r2SCAN+rVV10 run on Pd2S3 (space group Pmmn, orthorhombic), (001) facet finished: surface formation energy = 0.15 J/m^2
r2SCAN+U run on MnCrF5 (space group C2/c) finished: K0 = 87 GPa
OFR2 run on B2 TiCo (space group Pm-3m) finished: magnetic moment = 0.45 Bohr magnetons per atom
r2SCAN+U run on VCa2O3 (space group Immm, orthorhombic) finished: average volume per atom = 13.0 Å3/atom
DFT-r2SCAN run on InHf3N (space group Pm-3m, cubic) finished: mass density = 12.50 g/cc, energy relative to the most stable decomposition products = 165 meV atom⁻¹, cohesive energy = 6.05 eV/atom, electronic density of states at the Fermi level N(EF) = 0.57 per eV per atom
HSE06, with r2SCAN's spin-orbit correction run on Cd2SbAs2Cl (space group C2/c, monoclinic) finished: calculated bandgap of the PV cell absorber = 1.72 eV
r2SCAN+U run on CrMgBaF7 (space group P21/c, monoclinic) finished: mass density = 4.46 g/cc, energy relative to the most stable decomposition products = 8 meV atom⁻¹
DFT-HSE06 run on R-Nb2O5 finished: formation energy from the elements = -2.75 eV/atom [expt.: Nb2O5 (phase not stated): formation enthalpy -462.96 kcal/mol (298 K)]
DFT-r2SCAN run on Ta2La2SrN6 (space group I4/mmm, tetragonal) finished: mass density = 7.95 g/cc, energy relative to the most stable decomposition products = -9 meV atom⁻¹, cohesive energy = 6.46 eV/atom
DFT-r2SCAN run on orthorhombic perovskite MoSrO3 (space group Imma, orthorhombic), (130) facet finished: surface formation energy = 1.45 J/m^2
r2SCAN+U run on CoSr2Si2O7 (space group P-421m, tetragonal) finished: modulus of rigidity (G) = 43 GPa, elastic modulus (E) = 112 GPa
HSE06+D3 run on alacránite (As8S9) finished: average volume per atom = 23.3 Å3/atom [expt.: volume 25.21 Å³/atom (diffraction)]
DFT-r2SCAN run on InNbHfC (space group P-3m1, trigonal) finished: average volume per atom = 16.7 Å3/atom
DFT-r2SCAN run on NiAs-type CrSb (space group P63/mmc) finished: modulus of rigidity (G) = 49 GPa, elastic modulus (E) = 121 GPa
DFT-r2SCAN run on Ni5Fe7 (space group C2/m, monoclinic) finished: formation energy from the elements = -0.06 eV/atom
DFT-r2SCAN run on AlGa4Co (space group I4/mcm, tetragonal), (100) facet, no spin finished: surface formation energy = 1.06 J/m^2
DFT-r2SCAN run on wolframite-type ScNbO4 (space group P2/c), (110) surface finished: surface formation energy = 1.24 J/m^2
DFT-HSE06 run on Zn5TeSe4 (space group I-4, tetragonal) finished: magnetic moment = 0.00 Bohr magnetons per atom
DFT-r2SCAN run on Pt9In2Bi (space group P4/mmm), (111) surface finished: surface formation energy = 1.50 J/m^2
r2SCANh run on Ag3NiF6 (space group P21/c) finished: maximum local moment m_max = 1.67 Bohr magnetons, saturation magnetisation μ_0M_s = 0.09 T, ferromagnetic stabilization energy relative to the lowest competing magnetic order = 0.0 meV per magnetic atom
DFT-HSE06 run on GeSiS3 (space group P21/c, monoclinic) finished: average volume per atom = 26.2 Å3/atom
DFT-r2SCAN run on MnTmGe (space group P-62m, hexagonal) (remark: 4f moments left out) finished: magnetic moment = 0.00 Bohr magnetons per atom
DFT-r2SCAN run on GaFe4Mn (space group P-3m1, trigonal), (20-21) facet finished: surface formation energy = 2.22 J/m^2
r2SCAN+U run on TiVO4 (space group P2/c) finished: mass density = 4.49 g/cc
DFT-HSE06 run on LaBO3 (space group Pnma, orthorhombic) finished: average volume per atom = 12.4 Å3/atom [expt.: volume 12.52 Å³/atom (diffraction)]
DFT-r2SCAN run on Ca3Si2P4 (space group P21/c, monoclinic) finished: K0 = 62 GPa
r2SCAN+rVV10 run on wurtzite-derived Zn2PN3 finished: mass density = 5.44 g/cc, energy relative to the most stable decomposition products = -207 meV atom⁻¹, cohesive energy = 4.15 eV/atom
DFT-r2SCAN run on Al8Mn4Ca (space group I4/mmm, tetragonal) finished: average volume per atom = 16.0 Å3/atom
DFT-HSE06 run on γ-LiBO2 finished: calculated Eg (direct) = 9.29 eV [expt.: LiBO2 (P21/c): optical gap 7.56 eV (vacuum-UV transmission cutoff)]
DFT-r2SCAN run on Cu4Sc3Ge4 (space group Immm, orthorhombic) finished: mass density = 6.52 g/cc, energy relative to the most stable decomposition products = -38 meV atom⁻¹, cohesive energy = 4.54 eV/atom, electronic density of states at the Fermi level N(EF) = 0.19 per eV per atom
r2SCAN+rVV10 run on BeLi2I4 (space group I-42m, tetragonal), (101) facet finished: E_vac − E_VBM = 6.62 eV
the RPA on formation and cohesion (on r2SCAN's orbitals) run on L12 InPt3 (space group Pm-3m, cubic) finished: RPA atomization energy per atom = 5.25 eV/atom